SnSrTi2O6 [No. 99] by DFT (PBEsol) (remark: without LO-TO splitting) → highest zone-center phonon 798 cm-1
CoAs [P63/mmc] by PET-OMat-S (machine-learned potential) → volume 13.9 Å³/atom [experiment: CoAs (Cmcm): volume = 13.43 Å³/atom (diffraction)]
In2S2Te [No. 139] by PBE+D3(BJ) → lowest optical phonon at the zone centre (negative if imaginary) 46.01 cm⁻¹
rocksalt germanium monoselenide [No. 225], external pressure of 1 GPa by r2SCAN+rVV10 → calculated band gap 0.00 eV [experiment: GeSe (Pnma) at ambient pressure: band gap = 1.2 eV (optical)]
Al4Sb3P [No. 215] by MACE-MPA-0 (machine-learned potential) → lowest optical phonon at the zone centre (negative if imaginary) 71.77 cm⁻¹
Ga5Al2N7 [R-3m] by PET-MAD-S 1.6 (machine-learned potential) → elastic constant C44 138.6 GPa, Poisson's ratio (Hill average) 0.237, longitudinal speed of sound in a polycrystal 8.473 km/s, transverse speed of sound in a polycrystal 4.975 km/s, elastic Debye temperature 787.6 K
tungsten disulphide (WS2), nanosheet by DFT (PBE) → density of states within about 0.2 eV of the Fermi level 0.420 states/eV per atom
HfWO4 [No. 123], +1% biaxial strain parallel to (110) by DFT (PBE) → volume 10.7 Å³/atom
LiScAuSn [No. 216] by DFT (r2SCAN) → formation energy -0.55 eV/atom
AuSbTe2 [No. 160], -1.5% biaxial strain parallel to (11-20) by PET-OMAD-S (machine-learned potential) → energy relative to the unstrained cell 3.268 meV/atom, mean in-plane stress, positive in tension -1.343 GPa
MgSn2O5 [Cmcm], +2% uniaxial strain along [010], other dimensions held by DFT (PBEsol) → calculated band gap 1.80 eV
AuPb2Ga2 [Aea2] by SevenNet-0 (machine-learned potential) → formation energy -0.07 eV/atom
dimolybdenum nitride (Mo2N) [No. 141], +1.5% uniaxial strain parallel to [100] by DFT (PBE) → density of states within about 0.2 eV of the Fermi level 0.668 states/eV per atom
AgAu4Sn [P-6m2] by BLYP → density of states within about 0.2 eV of the Fermi level 0.249 states/eV per atom
Ti3VO8 [P-4m2], at 7.5 GPa by DFT (PBE) → lattice constant a 3.760 Å, lattice constant c 9.320 Å, density 4.064 g/cm³, mean distance to the nearest neighbour 1.914 Å, shortest distance from V to its first shell of neighbours 1.903 Å, longest distance from V to its first shell of neighbours 1.927 Å
NbTa2Ge2Si4 [No. 5] by MACE-MPA-0 (machine-learned potential) → volume 15.0 Å³/atom
AuCu3-type LaBi3 by MACE-MPA-0 (machine-learned potential) → lowest optical phonon at the zone centre (negative if imaginary) 64.04 cm⁻¹
Nb4Pt3P8 [No. 115] by PET-OMat-S (machine-learned potential) → volume 15.7 Å³/atom
K3Na3Bi2 [No. 187] by DFT (r2SCAN) (remark: doubtful) → hole mass (harmonic mean over directions) 5.035 m_e
Cd2ZnCl6, nanosheet, strained +3.6% along both in-plane axes by DFT-LDA → electron affinity 4.14 eV
HfZrSi8C10 [No. 8] by DFT (PBE) → density 4.429 g/cm³, mean distance to the nearest neighbour 1.918 Å, lattice constant a 5.473 Å, lattice constant b 16.29 Å, lattice constant c 5.473 Å, β of the conventional cell 109.2 °
silver orthovanadate (Ag3VO4) [No. 2], +3% biaxial strain parallel to (001) by DFT (r2SCAN) → longest distance from Ag to its first shell of neighbours 2.487 Å, strain normal to the (001) plane -2.980 %
Sn2SeTe [R-3m] by DFT (PBEsol) (remark: doubtful: it includes the strain energy of another functional's geometry) → formation energy -0.40 eV/atom
alpha-CsPbI3 [Pm-3m] by DFT (PBEsol) → shear modulus (Hill average) 7.46 GPa, Young's modulus (Hill average) 19.60 GPa, elastic constant C11 43.68 GPa, elastic constant C12 4.35 GPa, elastic constant C44 3.37 GPa
WSSe [No. 187] by DFT-LDA → calculated band gap 0.49 eV [experiment: WSSe (P3m1): optical gap = 1.9 eV (film, 1 layer, 0 K, photoluminescence)]
Pt3CuAl4 [R3] by MACE-MPA-0 (machine-learned potential) → elastic constant C44 58.78 GPa
PbHfO3 [P4mm] by DFT (PBEsol) → volume 14.0 Å³/atom [experiment: PbHfO3 (Pbam): volume = 14.10 Å³/atom (100 K, diffraction)]
Ca2SbVO6 [I4/m] by DFT-LDA → magnetic moment 0.16 μB/atom
ScB3N4 [P3m1] by DFT (PBEsol) → density 3.660 g/cm³, mean distance to the nearest neighbour 1.619 Å, lattice constant a 2.717 Å, lattice constant c 9.469 Å, mean distance from the B site to its 4 nearest neighbours 1.627 Å
PZT 50/50 (Pb2ZrTiO6) [No. 25], -0.75% biaxial strain parallel to (100) by DFT (PBE) → longest distance from Pb to its first shell of neighbours 2.631 Å, strain normal to the (100) plane 0.589 %
GeSiN2O [P21], +1.5% biaxial strain in the (100) plane by DFT (PBE) → longest distance from Si to its first shell of neighbours 1.751 Å, strain normal to the (100) plane -0.853 %
Ba2SrTi3O9 [No. 123], -4.5% axial strain along [100] at fixed cross-section by DFT (PBEsol) (remark: doubtful) → hole mass (harmonic mean over directions) 1.148 m_e